When Tl3ZnCl5 (space group I4/mcm, no. 140) is calculated with r2SCAN+rVV10, the net spin moment is 0.00 μ_B/atom.
We ran r²SCAN on KB4CN3 (space group P63/mmc, no. 194) and found that its formation energy from the elements is -1.00 eV per atom.
We ran r2SCAN+rVV10 on the (0001) facet of CaSnSeS (space group R3m, no. 160) (remark: may be polar) and found that its surface energy is 1.72 J/m2.
When Sc8Al5N4 (space group P63/m, no. 176) is calculated with r²SCAN, the formation energy from the elements is -1.19 eV per atom.
We ran r²SCAN on Sc4Zr15N20 (space group R-3m, no. 166) and found that its crystal density is 6.47 g/cm³, its E_hull (compound itself excluded from the hull) is 72 meV atom⁻¹, its E_coh is 6.98 eV per atom and its DOS(EF) is 0.24 per eV per atom.
We ran GGA-PBEsol on scheelite lutetium orthovanadate and found that its volume per atom is 11.2 Å3/atom. When LuVO4 (I41/amd) is measured, the volume is 12.80 Å³/atom (298 K, diffraction).
We ran r2SCAN+rVV10 on SnSbSe2I (space group P321, no. 150) and found that its formation energy from the elements is -0.35 eV per atom.
We ran r²SCAN on Pt15TcS16 (space group C2/m, no. 12) and found that its bulk modulus B is 154 GPa.
We ran r2SCAN+rVV10 on cadmium chloride (CdCl2) (space group R-3m, no. 166) and found that its volume per atom is 24.7 Å3/atom. Experiment gives CdCl2 (R-3m) a volume of 24.94 Å³/atom (diffraction).
We ran r2SCAN+U with 0 eV on Fe on the (100) facet of Cs4Fe5Ge7O24 (space group P-1, no. 2) (on: anion, u: Fe 0) and found that its ΔE_H* (anion site) is -2.04 eV.
When ZnAl3GeN5 (space group Cm, no. 8) is calculated with r²SCAN, the volume per atom is 10.8 Å3/atom.
We ran r²SCAN on Ca3RuO (space group Pm-3m, no. 221) and found that its bulk modulus B is 60 GPa.
When VMoN3 (space group Cmcm, no. 63) is calculated with r²SCAN, the volume per atom is 9.8 Å3/atom.
We ran the study of a defect (r2SCAN, against HSE06's band edges) on an As-on-Se substitution in La4O4TeSe (space group P-3m1, no. 164) and found that its ΔEf of the defect at midgap under optimal growth conditions for its formation is -0.16 eV.
When Li2H4SeO6 (space group C2/m, no. 12) is calculated with r2SCAN+D4, the elastic shear modulus is 41 GPa and the Young's modulus is 99 GPa.
We ran r²SCAN on Ni8IrAl8Si2 (space group R-3m, no. 166) and found that its volume per atom is 12.2 Å3/atom.